Simulation summary

Q: What does r²SCAN give for WRhPt intermetallic (Imm2, no. 44)?
A: The average DOS within approximately ±0.2 eV of the Fermi level is 0.548 states/eV per atom and the mean magnitude of the group velocity on the Fermi surface is 6.138 10⁵ m/s.

Task: estimate the GGA-PBEsol result for YZr2Ni9 intermetallic (R-3m, no. 166).
Answer: incompressibility 182 GPa

Task: estimate the GGA-PBEsol result for V5MnSi2 (vanadium manganese silicide) (P-4m2, no. 115) (remark: doubtful: the average over energy may be far from the value at the Fermi level itself, and can even change the other way).
Answer: average DOS within approximately ±0.4 eV of the Fermi level 0.867 states/eV per atom

Task: estimate the r²SCAN result for a neutral Sc-on-Ga antisite (site 1 of 2) in Sc4AuGa3 intermetallic (P4/mmm, no. 123) (32-atom host supercell, chemical potentials taken from the elemental phases) (remark: doubtful).
Answer: defect formation enthalpy ΔHf 1.15 eV

Task: estimate the r²SCAN result for the (001) surface of CaCu2In (Pmma) (21.5 Å film).
Answer: workfunction 3.48 eV

Task: estimate the TM result for kagome-staircase nickel orthovanadate.
Answer: theoretical maximum gap around the Fermi energy 1.141 eV and theoretical energy gap between occupied and unoccupied states 1.141 eV
In experiments on it, the band gap is 2.29 eV (Kagome staircase, single crystal, 300 K, optical absorption).

Task: estimate the r2SCAN+SOC result for the (010) face of HfPdSb (hafnium palladium antimonide) (Pnma, no. 62) (t_film = 10.9 Å).
Answer: average DOS within approximately ±0.2 eV of the Fermi level 0.526 states/eV per atom

Q: What does vdW-DF-cx give for Y2OsNiSi4 (yttrium osmium nickel silicide) (Pm, no. 6)?
A: The average DOS within approximately ±0.4 eV of the Fermi level is 0.476 states/eV per atom.

Task: estimate the r²SCAN result for a neutral La-on-Au antisite in CaLaAuCu intermetallic (F-43m, no. 216) (32-atom host supercell, chemical potentials taken from the elemental phases).
Answer: defect formation enthalpy ΔHf 3.05 eV

Task: estimate the DD-r2SCANH result for a neutral Al-on-Na antisite in Na2H4AlO4Cl (P4/nmm, no. 129) (48-atom simulation cell) (remark: doubtful: the cell's symmetry or starting geometry may have kept it from a lower structure).
Answer: theoretical maximum gap around the Fermi energy 6.857 eV and theoretical energy gap between occupied and unoccupied states 0.000 eV

Task: estimate the GGA-PBEsol result for PtCoFe2La2B4 (C222, no. 21) (remark: doubtful: it relaxed to a cell whose proportions differ from the given one's by over 8%).
Answer: volume 13.7 Å³/atom

Task: estimate the r²SCAN result for the (100) face of Cd4AsSe2I (I-42m, no. 121) (t_film = 6.2 Å).
Answer: theoretical direct band gap 2.054 eV